DFT results

orthorhombic AlTaO4 (space group Pbcn) was studied in GGA-PBE, where its lattice constant a equals 4.500 Å, its lattice constant b equals 11.37 Å, its lattice constant c equals 4.793 Å, its density equals 7.367 g/cm³, its mean distance to the nearest neighbour equals 1.901 Å and its shortest distance between two atoms equals 1.891 Å. In experiments on it, a = 4.473, b = 11.308, c = 4.775 Å (diffraction, on the paper's own axes) and the density is 7.47 g/cm³ (alumotantite). A sheet of GeBiSbSe4 was studied in GGA-PBEsol, where its lattice constant a equals 3.990 Å, its mean distance to the nearest neighbour equals 2.779 Å, its height between the outermost atoms equals 10.39 Å and its mean distance from Ge to its 3 nearest neighbours equals 2.620 Å.